crystal	space group	case	experiment	functional	remark	result
Fe2SbAsS2	P-1, No. 2	(010) surface, slab thickness = 5.4 Å	-	DFT-PBEsol	doubtful	mean nearest-neighbour (NN) spacing 2.247 Å; slab thickness between the outermost nuclei 4.016 Å; shortest interatomic contact 2.134 Å
lead(II) bromide	P63mc, No. 186	neutral missing Pb atom, periodic cell with 24 atoms	-	rev-vdW-DF2	-	average outward relaxation of the first-neighbor shell around the defect 0.023 Å; max. displacement of host atoms 0.326 Å
TiMoNH	R3m	-	-	DFT-PBE	-	volume 9.4 Å3/atom
NiCuAl2	P4/mmm	(110) surface, 8.2 Å film	-	WC	-	work function 4.77 eV
NiNb2S5	Cmcm	-	-	PBE+D3(BJ)	-	D(E) averaged from about 0.4 eV below to about 0.4 eV above EF 0.281 states/eV per atom
Ni4CoSi10	Immm, No. 71	-	-	DFT-r2SCAN	-	D(E) averaged from about 0.4 eV below to about 0.4 eV above EF 0.178 states/eV per atom
Mg2STe	Cm, No. 8	(010) surface, slab thickness = 6.5 Å	-	DFT-PBE	-	ionisation energy 5.58 eV
InAl3O6	R3	-	-	MACE-MPA-0+D3(BJ) (machine-learned potential)	-	volume 9.5 Å3/atom
Ti2FeCo2Ga	Cmcm	-	-	DFT-PBEsol	-	D(E) averaged from about 0.4 eV below to about 0.4 eV above EF 1.128 states/eV per atom; DOS spin polarization near EF -20.41 %; largest single-site spin moment (m_max) 1.898 μB
cubic scandium mononitride	-	(001) surface, slab thickness = 11.2 Å	-	DFT-PBEsol	-	D(E) averaged from about 0.2 eV below to about 0.2 eV above EF 0.016 states/eV per atom
cesium nickel trichloride	P63/mmc, No. 194	(11-20) surface, slab thickness = 14.2 Å	-	DFT-r2SCAN	-	magnetic moment 0.40 μB per atom
FeAsS	P21/c	(010) surface, 11.2 Å film	bulk FeAsS (P21/c): band gap = 0.78 eV	DFT-PBE	doubtful: the gap is so narrow that the bands may be crossed or inverted	theoretical band gap 0.11 eV
Zn3MgS3Te	Amm2, No. 38	-	-	DFT-PBE	-	calculated density 3.983 g/cm3; mean nearest-neighbour (NN) spacing 2.405 Å; unit cell dimension a 4.030 Å; b-axis lattice constant 8.073 Å; cell parameter along the c axis 11.38 Å; average distance from Zn to its 4 nearest neighbors 2.457 Å
Ga2La	P6/mmm, No. 191	-	a = 4.313, c = 4.415 Å (diffraction)	DFT-PBEsol	-	unit cell dimension a 4.296 Å; cell parameter along the c axis 4.368 Å; calculated density 6.622 g/cm3; mean nearest-neighbour (NN) spacing 2.755 Å; shortest interatomic contact 2.480 Å
Th2S3-type titanium sesquioxide	-	(100) surface, slab thickness = 7.9 Å	-	MACE-MPA-0+D3(BJ) (machine-learned potential)	-	γ_surf 1.62 J m⁻²
AlInO3	R3c, No. 161	-	-	DFT-PBEsol	-	lowest zone-center optical phonon frequency (negative if imaginary) 145.8 1/cm; relative permittivity εr (electronic contribution, averaged over directions) 4.191; zero-frequency electronic refractive index (directional average) 2.047; birefringence Δn (ne − no) -0.064